Simulation summary

Ni5Si [Pmmn], spins ferromagnetic by DFT (PBEsol) → lattice constant a 3.487 Å, lattice constant b 7.294 Å, lattice constant c 4.884 Å, density 8.597 g/cm³, mean distance to the nearest neighbour 2.420 Å
InAl7As7P [Cm, No. 8], at 8 GPa by r2SCAN meta-GGA → lattice constant a 13.00 Å, lattice constant b 3.913 Å, lattice constant c 13.55 Å, density 4.203 g/cm³, mean distance to the nearest neighbour 2.375 Å, shortest distance from Al to its first shell of neighbours 2.317 Å
VPd6In [P4/mmm] by r2SCAN meta-GGA → lattice constant a 3.926 Å, lattice constant c 7.906 Å, density 10.96 g/cm³, mean distance to the nearest neighbour 2.734 Å
Ba2Pd3O5 [Cmmm], at 10 GPa by r2SCAN meta-GGA → lattice constant a 4.037 Å, lattice constant b 20.39 Å, lattice constant c 3.535 Å, density 7.692 g/cm³, mean distance to the nearest neighbour 2.138 Å, shortest distance from O to its first shell of neighbours 1.993 Å
TaV2Si6 [C222, No. 21], +3% biaxial strain in the (001) plane by r2SCAN meta-GGA → lattice constant a 4.795 Å, lattice constant b 8.227 Å, lattice constant c 6.341 Å, density 5.993 g/cm³, mean distance to the nearest neighbour 2.495 Å, shortest distance from Ta to its first shell of neighbours 2.597 Å
Ga4AlAs5 [I-4, No. 82], +0.5% biaxial strain in the (001) plane by r2SCAN meta-GGA → lattice constant a 9.009 Å, lattice constant c 5.644 Å, density 4.933 g/cm³, mean distance to the nearest neighbour 2.458 Å, shortest distance from Al to its first shell of neighbours 2.458 Å, longest distance from Al to its first shell of neighbours 2.458 Å
C7H10NO5P [P-1], at 2 GPa by r²SCAN+D3(BJ) → lattice constant a 4.647 Å, lattice constant c 9.402 Å, density 1.872 g/cm³, mean distance to the nearest neighbour 1.161 Å, shortest distance from N to its first shell of neighbours 1.036 Å, longest distance from N to its first shell of neighbours 1.045 Å; vs measured: C7H10NO5P (P-1): a = 4.876, b = 9.46, c = 10.08 Å (single crystal, 100 K, single-crystal X-ray diffraction, on the paper's own axes)
Li2InNiF8 [Cmmm, No. 65], at 6 GPa by HSE06 hybrid DFT → lattice constant a 6.354 Å, lattice constant b 6.345 Å, lattice constant c 6.203 Å, density 4.507 g/cm³, mean distance to the nearest neighbour 1.886 Å, shortest distance from Ni to its first shell of neighbours 1.764 Å
SiH4 [C2/c, No. 15] by HSE06+D3 (remark: doubtful: two programs disagree under rev-vdW-DF2) → lattice constant a 8.505 Å, lattice constant b 4.420 Å, lattice constant c 8.215 Å, density 0.787 g/cm³
MnFe2 [Fmmm, No. 69] by DFT (PBEsol) → lattice constant a 2.760 Å, lattice constant b 3.914 Å, lattice constant c 11.90 Å, density 8.610 g/cm³, mean distance to the nearest neighbour 2.394 Å, shortest distance from Mn to its first shell of neighbours 2.394 Å
SrTaH7 [P21/m, No. 11], at 3 GPa by HSE06 hybrid DFT → lattice constant a 3.705 Å, lattice constant b 6.743 Å, lattice constant c 6.769 Å, density 5.436 g/cm³, mean distance to the nearest neighbour 1.863 Å, shortest distance from Ta to its first shell of neighbours 1.754 Å
GeSb6S10 [R-3m, No. 166] by r²SCAN+rVV10 → lattice constant a 3.877 Å, lattice constant c 93.02 Å, density 4.623 g/cm³, mean distance to the nearest neighbour 2.692 Å, shortest distance from Ge to its first shell of neighbours 2.705 Å, longest distance from Ge to its first shell of neighbours 2.705 Å
RhPt8 [I4/mmm, No. 139], -1.5% uniaxial strain along [001] by r2SCAN meta-GGA → lattice constant a 8.385 Å, lattice constant c 3.861 Å, density 20.36 g/cm³, mean distance to the nearest neighbour 2.752 Å, shortest distance from Pt to its first shell of neighbours 2.749 Å, longest distance from Pt to its first shell of neighbours 2.824 Å
Fe6PtPdNi2 [P4mm, No. 99], -1.5% biaxial strain in the (001) plane by DFT (PBEsol) → lattice constant a 2.610 Å, lattice constant c 17.42 Å, density 10.55 g/cm³, mean distance to the nearest neighbour 2.491 Å, shortest distance from Ni to its first shell of neighbours 2.451 Å, longest distance from Ni to its first shell of neighbours 2.610 Å
Li2HgSiS3Se [Cm], Cm order with 67% unlike pairs by HSE06 hybrid DFT → lattice constant a 7.888 Å, lattice constant b 7.805 Å, lattice constant c 6.779 Å, density 4.055 g/cm³, mean distance to the nearest neighbour 2.273 Å
Rh2CoAl3 [P4/mmm, No. 123] by DFT (PBEsol) → lattice constant a 2.933 Å, lattice constant c 8.743 Å, density 7.631 g/cm³, mean distance to the nearest neighbour 2.518 Å